EuS (Fm-3m): theory against experiment

Density: calculated: GGA-PBEsol 6.554 g/cm³ | experiment: 5.71 g/cm³ (pycnometry); 5.75 g/cm³ (cubic, theoretical density)
Band gap: calculated: r²SCAN 0.00 eV; PW91 0.00 eV; GGA-PBE 0.00 eV; GGA-PBEsol 0.00 eV; LDA 0.00 eV; PBEsol+U 0.00 eV | experiment: 1.7 eV (NaCl type); 1.64 eV (optical gap, at an unstated temperature, by optical absorption); 1.65 eV; 1.72 eV (NaCl-type (B1), powder, 300 K, optical absorption)
Volume: calculated: MACE-MPA-0 (machine-learned potential) 25.12 Å³/atom; SevenNet-0 (machine-learned potential) 25.36 Å³/atom; GGA-PBEsol 23.31 Å³/atom | experiment: 26.58 Å³/atom (diffraction)
Formation energy: calculated: SevenNet-0 (machine-learned potential) -2.169 eV/atom; GGA-PBEsol -2.27 eV/atom; MACE-MPA-0 (machine-learned potential) -2.168 eV/atom | experiment: -451.9 kJ/mol, or -2.342 eV/atom (formation enthalpy, cubic, 298 K)
Net moment: calculated: r²SCAN 3.487 μB/atom; LDA 3.444 μB/atom; PW91 3.462 μB/atom; GGA-PBEsol 3.45 μB/atom; HSE03 3.498 μB/atom; GGA-PBE 3.498 μB/atom; PBEsol+U 3.5 μB/atom | experiment: 3.44 μB (saturation moment per atom, NaCl type, 0 K)
Lattice constant a: calculated: GGA-PBEsol 5.713 Å | experiment: 5.96 Å (NaCl type); 5.969 Å (rock salt)